First-principles data

[HSE06 hybrid DFT] CuZnSn3P5 [C2]: theoretical minimum vertical gap between the valence and conduction bands = 0.99 eV, bandgap calculated with spin–orbit coupling (SOC) = 0.98 eV
[r2SCAN+rVV10] LiYPdSn [F-43m]: theoretical minimum vertical gap between the valence and conduction bands = 0.98 eV
[HSE06 hybrid DFT] cubic CdF2: theoretical minimum vertical gap between the valence and conduction bands = 5.83 eV; vs expt.: smallest direct gap 8.7 eV
[HSE06 hybrid DFT] trigonal thallium tungsten oxide (Tl2WO4) [P-3m1, No. 164]: theoretical minimum vertical gap between the valence and conduction bands = 4.64 eV, density ρ = 7.37 g/cc, ΔE vs. competing phases = 8 meV/atom; vs expt.: Tl2WO4 (hexagonal): density 7.854 g/cm³